First-principles data

| Formula | Space group | Case | Method | Remark | Result | measured |
|---|---|---|---|---|---|---|
| ordered HgSe0.5Te0.5 | Pmm2, orthorhombic | - | ωB97X | doubtful: the run may have ended in a false, metastable or unconverged electronic or spin state | theoretical direct band gap 1.448 eV | - |
| zinc-blende ZnS | F-43m | -1% uniaxial strain along [001] | HSE06 | - | theoretical direct band gap 3.365 eV | unstrained ZnS (sphalerite, F-43m): band gap 3.6 eV |
| NbSbP2O10 | P4mm, tetragonal | +1.6% biaxial strain in the (001) plane, other dimensions held | HISS+SOC | - | theoretical direct band gap 3.926 eV | - |
| ZnPbRb2F6 | Fm-3m, cubic | at 5 GPa | DD-PBE0 | - | theoretical direct band gap 8.129 eV | - |
| InAuYLi | F-43m, cubic | on the lattice of LiYAuAl | HSEsol | - | theoretical direct band gap 1.424 eV | - |
| Na3H2At | I4/mmm | - | rev-vdW-DF2 | - | theoretical direct band gap 3.637 eV | - |
| Pd2TlRbCs2S4 | Cm, monoclinic | +1.12% shear strain between [001] and [010] | HSE06 | - | theoretical direct band gap 2.355 eV | - |
| Sn2GeSi9 | P3m1 | - | HISS | doubtful | theoretical direct band gap 0.487 eV | - |
| silver orthoarsenate | R3c, rhombohedral | - | HSE06 | - | theoretical direct band gap 1.609 eV | Ag3AsO4 (P-43n): band gap 1.6 eV (powder) |
| ScYGe2O7 | C2, monoclinic | - | GW (G0W0@r2SCAN) | - | theoretical direct band gap 6.572 eV | - |
| sodium disulfide | R3m, rhombohedral | - | GW (G0W0@HSE06) | - | theoretical direct band gap 3.591 eV | - |
| TaInF6 | Fm-3m, cubic | - | TASK | - | theoretical direct band gap 4.596 eV | - |
| B4PAs2Sb | R3m, rhombohedral | +1% biaxial strain in the (11-20) plane, other dimensions held | HSE06 | - | theoretical direct band gap 2.376 eV; elastic strain energy 3.223 meV per atom; avg. in-plane stress (+ = tension) 3.579 GPa | - |
| stannite CdCu2SiTe4 | - | - | GW (G0W0@PBEsol) | - | theoretical direct band gap 0.948 eV | - |
| Sr4P2HBr | R-3m, rhombohedral | - | GGA-PBEsol | - | theoretical direct band gap 1.560 eV | - |
| Nb2Au4TlKS8 | Pm, monoclinic | - | GGA-PBEsol | - | theoretical direct band gap 1.427 eV | - |
| B5Bi2As2Sb | R3m, rhombohedral | - | HSE06 | - | theoretical direct band gap 1.103 eV | - |
| full-Heusler AuBa2Sb | - | - | GGA-PBEsol | - | theoretical direct band gap 0.852 eV | - |
| β-AuSe | C2/m | +1% uniaxial strain along [001] | HISS+SOC | doubtful | theoretical direct band gap 1.821 eV | - |
| copper(I) dicyanamide | Cmcm, orthorhombic | +1% biaxial strain in the (001) plane | B3LYP | - | theoretical direct band gap 4.502 eV | - |
| ordered Hf0.5Zr0.5O2 | Pmn21, orthorhombic | - | DD-r2SCANH | - | theoretical direct band gap 5.174 eV | - |
| Sc3GaAlN5 | R3m | -3% uniaxial strain along [0001] | HSEsol | - | theoretical direct band gap 3.707 eV | - |
| ScInO3 | P63/mmc, hexagonal | on the lattice of InGaO3 | HSE06 | - | theoretical direct band gap 4.673 eV | - |
| BN | P-6m2 | -4.5% uniaxial strain along [1-100], other dimensions held | HSE06 | - | theoretical direct band gap 5.979 eV | BN (hexagonal (layered), P63/mmc): smallest direct gap 6.42 eV (film, 300 K, photocurrent excitation spectroscopy) |
| NaTlCdSe2 | C2/m | on the lattice of NaTlCdTe2 | HSE06 | - | theoretical direct band gap 1.680 eV | - |
| CaSbO2Cl | P21/m, monoclinic | - | DD-r2SCANH+SOC | - | theoretical direct band gap 6.028 eV | - |
| SrCaSn2O6 | Pmc21 | - | HISS | - | theoretical direct band gap 4.898 eV | - |
| Bi2Te2O7 | C2/m, monoclinic | +1% uniaxial strain along [100] | DSH | - | theoretical direct band gap 5.023 eV | - |
| Mn2La2O3Te2 | I4/mmm, tetragonal | -2.4% biaxial strain in the (100) plane | Hartree-Fock | - | theoretical direct band gap 8.715 eV | - |
| TiCu2Cl6 | R3, rhombohedral | on the lattice of Cu2SnCl6 | HSE06+D3(BJ) | - | theoretical direct band gap 2.159 eV | - |
| Cd3Hg3Se5Te | P3m1 | - | HISS | - | theoretical direct band gap 0.326 eV; directionally averaged hole effective mass (harmonic mean) 0.177 m₀ | - |
| Ti2CaO5 | Pmmn, orthorhombic | - | GW (G0W0@HSE06) | - | theoretical direct band gap 5.909 eV | - |